Computed values

optB88-vdW predicts that beta-CdTeO3 has a lattice parameter a of 7.478 Å, a b-axis length of 14.585 Å and a cell parameter along the c axis of 11.147 Å. Experiment gives it a = 7.458, b = 14.522, c = 11.046 Å (293 K, diffraction, on the paper's own axes).
rev-vdW-DF2 gives spinel ZnCr2O4 a lattice parameter a of 8.329 Å. Experimentally, ZnCr2O4 (Fd-3m) has a = 8.3 Å (spinel).
MS2 predicts that RhAs3 [Im-3] has a lattice parameter a of 8.437 Å. When RhAs3 (Im-3) is measured, a = 8.443 Å (skutterudite, 298 K).
r2SCAN+D4 predicts that Lu [P6_3/mmc] has a lattice parameter a of 3.468 Å and a cell parameter along the c axis of 5.591 Å. In the lab, it shows a = 3.516, c = 5.57 Å (hcp, 293 K).
vdW-DF-cx gives cubic AlN [F-43m] a lattice parameter a of 4.388 Å. In the lab, AlN (F-43m) shows a = 4.38 Å (zincblende).
PBE0 predicts that NaCl-type LiI has a lattice parameter a of 5.999 Å. Measurements on it find a = 6 Å (rock salt, X-ray diffraction).
PBE gives demicheleite-(Br) (BiSBr) (remark: it relaxed far from the starting structure) a lattice parameter a of 8.179 Å and a cell parameter along the c axis of 11.565 Å. When it is measured, a = 8.155, b = 4.064, c = 9.86 Å (powder X-ray diffraction, on the paper's own axes).
rev-vdW-DF2 predicts that beta-FeSi2 has a lattice parameter a of 9.862 Å, a b-axis length of 7.749 Å and a cell parameter along the c axis of 7.798 Å. Measurements on it find a = 9.877, b = 7.8, c = 7.832 Å (300 K, neutron powder diffraction, on the paper's own axes).
vdW-DF2 predicts that cubanite (CuFe2S3) [Pnma] has a lattice parameter a of 6.408 Å, a b-axis length of 11.328 Å and a cell parameter along the c axis of 6.569 Å. When it is measured, a = 6.22, b = 11.1, c = 6.46 Å (diffraction, on the paper's own axes).
revPBE gives vulcanite CuTe [Pmmn] (remark: it relaxed far from the starting structure) a lattice parameter a of 3.289 Å, a b-axis length of 4.077 Å and a cell parameter along the c axis of 10.433 Å. When CuTe (Pmmn) is measured, a = 3.1, b = 4.02, c = 6.86 Å (diffraction, on the paper's own axes).
PBEsol predicts that K1 O6 Te2 Y1 [Pnma] has a lattice parameter a of 13.400 Å, a b-axis length of 6.019 Å and a cell parameter along the c axis of 8.520 Å. When it is measured, a = 13.563, b = 5.991, c = 8.56 Å (298 K, diffraction, on the paper's own axes).
optB88-vdW predicts that B2 H4 O4 [P2_1/c] has a lattice parameter a of 7.247 Å, a b-axis length of 7.652 Å, a cell parameter along the c axis of 6.907 Å and a β angle of 114.56 degrees.